{"formula": "dinickel silicide (Ni2Si)", "sg": "I4/mmm", "xc": "r2SCAN meta-GGA", "phonon resistivity ρ_ph perpendicular to c at room temperature [μΩ·cm]": 6.440, "c-axis electron-phonon resistivity at room temperature [μΩ·cm]": 3.953, "electron-phonon mass enhancement parameter λ": 0.196, "electronic mean free path at room temperature [nm]": 20.25, "expt.": "Ni2Si (orthorhombic, Pnma): resistivity 25 μΩ cm (approximate)"}
{"formula": "MgCdO2", "sg": "P4/mmm", "xc": "DFT (PBEsol)", "bulk elastic modulus [GPa]": 151}
{"formula": "CuAl3", "sg": "I4/mmm", "xc": "PET-OMAD-S (machine-learned potential)", "average volume per atom [Å³ per atom]": 15}
{"formula": "rock-salt titanium mononitride", "case": "ε_[111] = +1.6%, uniaxial", "xc": "PET-OMAD-S (machine-learned potential)", "lowest zone-centre optic mode frequency (negative when imaginary) [cm^-1]": 522.2}
{"formula": "rock-salt RbCl", "sg": "Fm-3m", "xc": "DFT (PBEsol)", "average volume per atom [Å³ per atom]": 35, "expt.": "volume 35.63 Å³/atom (diffraction)"}
{"formula": "rock-salt CaO", "sg": "Fm-3m", "case": "at 10 GPa", "xc": "GW (G₀W₀@PBE)", "calculated band gap [eV]": 5.9, "expt.": "CaO (Fm-3m) at ambient pressure: band gap 7.0 eV"}
{"formula": "B2 ruthenium aluminide", "sg": "Pm-3m", "case": "ε_[110] = +0.8%, uniaxial", "xc": "r2SCAN meta-GGA", "average volume per atom [Å³ per atom]": 13, "expt.": "unstrained RuAl (Pm-3m): volume 13.39 Å³/atom (diffraction)"}
{"formula": "YHg", "sg": "Pm-3m", "xc": "PET-OMAD-S (machine-learned potential)", "arithmetic mean of the Voigt and Reuss shear moduli [GPa]": 26.66, "Young's modulus (Voigt–Reuss–Hill average) [GPa]": 70.63, "C11 [GPa]": 90.44, "C12 [GPa]": 55.45, "C44 [GPa]": 35.36, "maximum phonon frequency at Γ (simulation cell) [cm^-1]": 142.4}